Computed values

AgAlO2 (P63/mmc), Pt substituting for Al, 25% Pt / LDA (VWN) / calculated largest gap near E_F: 0.253 eV / calculated ε(lowest unoccupied) − ε(highest occupied): 0.000 eV; vs observed: undoped AgAlO2 (orthorhombic β, Pna21): band gap 2.95 eV
orthorhombic Ag2BaGeS4 (I222, No. 23) / PET-OMat-S (machine-learned potential) / E_form: -0.79 eV atom⁻¹
trigonal Sc2Se3 (P-3m1, No. 164), two-dimensional structure, 3 layers / SCAN+rVV10 / ionization energy: 6.64 eV
K2PdS2 (Immm), Cu substituting for Pd, 1 in 7 / r2SCAN / lattice parameter a: 3.604 Å / lattice parameter b: 7.153 Å / lattice constant c: 9.356 Å / average nearest-neighbor distance at the 4-coordinate dopant site: 2.344 Å / per-atom volume change ΔV/V_0: -0.229 %
monoclinic CoZr2Ge(001) surface (P21/m, No. 11), 13.7 Å film / r2SCAN / surface energy: 1.77 J m⁻²
tetragonal Sc2Sb (P4/nmm, No. 129) / LDA / average DOS within approximately ±0.2 eV of the Fermi level: 0.917 states/eV per atom
tetragonal VNa2KO4 (I-42m, No. 121), Cs on the Na site, 1 in 8 / SOGGA (remark: doubtful: it includes the strain energy of another functional's geometry) / energy of substitution: 0.57 eV
orthorhombic Al2Mg5Ba (Immm, No. 71) / PET-MAD-S 1.6 (machine-learned potential) / E_form: -0.11 eV atom⁻¹
9R-RuBaO3 (R-3m, No. 166), S on the O site (site 2 of 2), 1 in 18 / r2SCAN+D3(BJ)-ATM (remark: doubtful: it includes the strain energy of another functional's geometry) / energy of substitution: 2.35 eV
wolframite-type MgMoO4 (P2/c) / DSH / calculated largest gap near E_F: 5.211 eV / calculated ε(lowest unoccupied) − ε(highest occupied): 5.211 eV; vs observed: MgMoO4 (C2/m): optical gap 4.97 eV (the energy at which the edge's Urbach tails converge, from 100 to 500 K, by optical absorption, on a single crystal)
tetragonal Fe5Cr4 (I4/mmm, No. 139) / mBEEF / magnetization M: 1.20 Bohr magnetons per atom
tetragonal SnGe2As4 (P-42m, No. 111) / HSE06 / calculated largest gap near E_F: 0.581 eV / calculated ε(lowest unoccupied) − ε(highest occupied): 0.581 eV
monoclinic FeSbSe(100) surface (P21/c, No. 14), 11.3 Å film / HISS / calculated smallest direct gap: 1.489 eV
tetragonal AgAuZrHf (P4mm, No. 99), neutral Zr-on-Hf antisite defect, 32-atom cell, from the pure elements / PBEsol / E_f: 0.00 eV
monoclinic CaRb2Br4 (C2/m, No. 12), S on the Br site (next to 2 Ca), 1 in 20 / WC / calculated largest gap near E_F: 3.177 eV / calculated ε(lowest unoccupied) − ε(highest occupied): 0.737 eV
orthorhombic Sc5Si2Sb (Fmmm, No. 69), neutral Sc vacancy (4-fold site), 32-atom cell, from the pure elements / r2SCAN+SOC (remark: doubtful: it includes the strain energy of another functional's geometry) / E_f: 1.55 eV
hexagonal Ni12Yb2P7 (P-6, No. 174) / r2SCAN+SOC (remark: doubtful: the average over energy may be far from the value at the Fermi level itself, and can even change the other way) / average DOS within approximately ±0.4 eV of the Fermi level: 1.237 states/eV per atom
Mg3AgIn (Pm-3m), neutral Ag-on-In antisite, 30-atom cell, from the pure elements / TM (remark: doubtful: it includes the strain energy of another functional's geometry) / E_f: -0.14 eV
monoclinic NbTaBiAlO8 (P2, No. 3) / mBJ (remark: doubtful) / m_e*: 2.62 m_e
hexagonal Ga3Zn6Sr2(10-10) surface (P-62m, No. 189), 20.0 Å film / rev-vdW-DF2 / average DOS within approximately ±0.2 eV of the Fermi level: 0.418 states/eV per atom
rhombohedral Bi2AlGa(11-20) surface (R3m, No. 160), 6.7 Å film / r2SCAN / E_vac − E_F: 4.44 eV
Ti2Zr2MoC5 (R3m), neutral Ti-on-Zr antisite (site 1 of 2), 40-atom cell, from the pure elements / PBEsol / E_f: 0.05 eV
monoclinic MoNbS3Se (Cm, No. 8), two-dimensional structure, 1 layer / LDA (remark: doubtful: the gap is so narrow that the bands may be crossed or inverted) / calculated band gap: 0.05 eV
orthorhombic Hg4MgSeTe4(010) surface (Imm2, No. 44), 6.8 Å film / PBEsol / conduction band minimum below the vacuum level: 4.28 eV